Calculated properties

KPbBr3 in Pm-3m, at 2 GPa by DFT (LDA) -> calculated smallest direct gap 1.233 eV
TaAlO4 in P2/c by mBJ -> calculated smallest direct gap 5.177 eV
Zn3Cd2SeTe4 in R3m, at 1.5 GPa by LDA+U -> calculated smallest direct gap 0.476 eV
ordered Ga0.5Al0.5N in P3m1, +3% (0001) biaxial strain by GW (G0W0@PBE) -> calculated smallest direct gap 3.816 eV
willemite-II Si3N4, (001) biaxial strain, ε_∥ = +3%, ε_⊥ = 0 by GFN1-xTB (tight binding) -> calculated smallest direct gap 4.536 eV [experiment: unstrained Si3N4 (Fd-3m): band gap = 5.05 eV]
wurtzite AlN in P63mc, +1% uniaxial strain along [0001], other dimensions held by DFT-r2SCAN -> calculated smallest direct gap 4.866 eV [experiment: unstrained AlN (P63mc): band gap = 6.1 eV]
GeSi2 in P3m1, uniaxially strained by -1% along [0001] by DFT (LDA) -> calculated smallest direct gap 1.220 eV
Sn3PbO4, sheet by optB86b-vdW -> calculated smallest direct gap 2.764 eV
Hf2Sn2S7Se in P3m1 by HSE06@PBE -> calculated smallest direct gap 1.949 eV
tetragonal TiBaO3 in P4mm, uniaxially strained by +1.6% along [001] by DFT-HSE06 -> calculated smallest direct gap 3.877 eV [experiment: unstrained TiBaO3 (tetragonal, P4mm): smallest direct gap = 3.13 eV (single crystal, 298 K, from k^2 extrapolation, optical absorption edge)]
WO3 in Pm-3m by DFT-HSE06 -> calculated smallest direct gap 2.691 eV [experiment: WO3 (P21/c): smallest direct gap = 3.5 eV (direct optical gap, photoelectrochemical)]
ordered Ga1.5Al0.5O3 in Cm, at 5 GPa by GLLB-SC -> calculated smallest direct gap 5.058 eV [experiment: Ga1.5Al0.5O3 (alloy, monoclinic beta, C2/m): band gap = 5.15 eV (film, XPS energy loss onset)]
ordered Cs0.5K0.5Cl in Cmcm by PBE0@PBE -> calculated smallest direct gap 6.726 eV
ZnCdMgTe3 in P3m1 by HSE06@PBE -> calculated smallest direct gap 1.858 eV
AlGa5N6 in Cm by revPBE+D3(BJ) -> calculated smallest direct gap 2.114 eV
Pb4Se3S in Pm-3m by DFT-r2SCAN -> calculated smallest direct gap 0.497 eV